Within PET-OMat-S (machine-learned potential), Y₂CdSe₄ (space group P3m1, trigonal) (at 1.5 GPa) is found to have a mean atomic volume of 33 Å³ per atom.
SnGe₃O₈ (space group Immm, orthorhombic) (-0.8% uniaxial strain along [010]) was studied in PBEsol, where its mean atomic volume equals 10 Å³ per atom.
wurtzite GaN (space group P6₃mc, hexagonal) (+0.5% uniaxial strain along [11-20]) was studied in PET-OMat-S+D3(BJ) (machine-learned potential), where its mean atomic volume equals 12 Å³ per atom. When unstrained GaN (P63mc) is measured, the volume is 11.52 Å³/atom (diffraction).
Cd2MgSe3 (space group I-4m2) was studied in PET-OMat-S+D3(BJ) (machine-learned potential), where its mean atomic volume equals 28 Å³ per atom.
Ti₂SiGe₃ (space group C222, orthorhombic) (+1% biaxial strain in the (001) plane) was studied in PBEsol, where its mean atomic volume equals 15 Å³ per atom.
Zn₂ScAl₃O₈ (space group R3̄m, rhombohedral) (-0.8% biaxial strain in the (0001) plane) was studied in WC, where its mean atomic volume equals 10 Å³ per atom.
Within r2SCAN, Ge₂Si (space group Imm2, orthorhombic) is found to have a mean atomic volume of 22 Å³ per atom.
Within r2SCAN+D3(BJ), Mo₄S₇Se (space group Cm, monoclinic) (+1.6% biaxial strain in the (100) plane) is found to have a mean atomic volume of 19 Å³ per atom.
AgSn₂Sb₂ (space group P3̄m1, trigonal) (at 2 GPa) was studied in PBE, where its mean atomic volume equals 25 Å³ per atom.
Within PBE, LuLaCrGa6 (space group F-43m) is found to have a mean atomic volume of 19 Å³ per atom.
VP₂O₇ (space group P2₁, monoclinic) (-1.2% biaxial strain in the (100) plane) was studied in PBE, where its mean atomic volume equals 13 Å³ per atom. Experimentally, unstrained VP2O7 (P21) has a volume of 12.38 Å³/atom (diffraction).
Within Stillinger-Weber (force field), Cd₃Zn₂S₃Se₂ (space group Cm, monoclinic) is found to have a mean atomic volume of 24 Å³ per atom.
face-centered cubic W was studied in PET-OMAD-S (machine-learned potential), where its mean atomic volume equals 16 Å³ per atom. Experimentally, W (Im-3m) has a volume of 15.85 Å³/atom (diffraction).
Within PBEsol, Ta₂Ge (space group P3̄m1, trigonal) is found to have a mean atomic volume of 18 Å³ per atom.
Within GFN1-xTB (tight binding), Ga₄AlAs₄Sb (space group Imm2, orthorhombic) is found to have a mean atomic volume of 25 Å³ per atom.
HfZr (space group P6̄m2, hexagonal) was studied in PBEsol, where its mean atomic volume equals 22 Å³ per atom.